Computed values

HSE gives LiNb3O8 (space group Cm) (at 8 GPa) a calculated E$_g$ of 3.92 eV. Experiment gives LiNb3O8 (P21/c) at ambient pressure a band gap of 3.76 eV (powder, diffuse reflectance).